Simulation summary

vdW-DF2 predicts that Ga<sub>2</sub>NP (space group P3m1, trigonal) has a DOS near E<sub>F</sub> (about ±0.2 eV) of 0.085 states/eV per atom. r²SCAN gives CuZr2 (space group I4/mmm) a volume of 19.3 Å³ per atom. When it is measured, the volume is 19.33 Å³/atom (diffraction). r²SCAN predicts that a neutral vacancy on the bromine sublattice (site 4 of 4) in ordered Hf<sub>0.5</sub>Zr<sub>0.5</sub>Br<sub>4</sub> (space group P2, monoclinic) (30-atom cell, from the pure elements) (remark: doubtful: it includes the strain energy of another functional's geometry) has a defect formation energy of 3.60 eV. LDA (VWN) predicts that PbCdSnTeSe<sub>2</sub> (space group Cm, monoclinic) (remark: doubtful: it includes the strain energy of another functional's geometry) has a mixing energy relative to PbCdSnTe<sub>3</sub> and PbCdSnSe<sub>3</sub> in the Cm structure of 8.949 meV per atom. PET-OMat-S (machine-learned potential) predicts that the (110) surface of InPbTe2 (space group P4/mmm) (12.6 Å film) has a surface formation energy of 0.13 J m-2. LDA gives TiS<sub>2</sub> (titanium disulfide) (space group P6<sub>3</sub>/mmc, hexagonal) a volume of 17.6 Å³ per atom. In experiments on TiS2 (C2/m), the volume is 39.12 Å³/atom (diffraction). PBEsol gives a neutral vacancy on the lead sublattice in Pb<sub>2</sub>ZrTiO<sub>6</sub> (PZT 50/50) (space group Pmm2, orthorhombic) (30-atom cell, from the pure elements) a defect formation energy of 3.83 eV. PBEsol predicts that ScAl3O6 (space group R3) has a volume of 9.2 Å³ per atom. PBE predicts that a (0001) film of TaSi2 (about 11 Å thick) has a cell parameter a of 4.807 angstrom, a lattice parameter b of 8.326 angstrom, a mean nearest-neighbour (NN) spacing of 2.594 angstrom and a distance between the outermost atomic planes of 8.995 angstrom. PBE predicts that a neutral Fe vacancy (12-fold site) in Mo3Fe3N (space group Fd-3m) (28-atom cell) (remark: not the ground state; doubtful) has a mean radial shift ⟨Δr⟩ of the defect's first neighbours (negative if inward) of -0.015 angstrom and a maximum host-atom displacement Δr<sub>max</sub> of 0.145 angstrom. PBE predicts that a (11-20) slab of Ca<sub>2</sub>F<sub>3</sub>Cl (space group R3m, rhombohedral) (3.9 Å film) has a theoretical smallest valence-to-conduction band gap at the same k-point of 5.300 eV. MACE-MPA-0 (machine-learned potential) gives a (10-10) slab of wurtzite magnesium oxide (space group P6<sub>3</sub>mc, hexagonal) (8.6 Å film) a surface formation energy of 1.30 J m-2. In the lab, MgO (Fm-3m) shows a surface energy of 1.2 J/m² (experimental).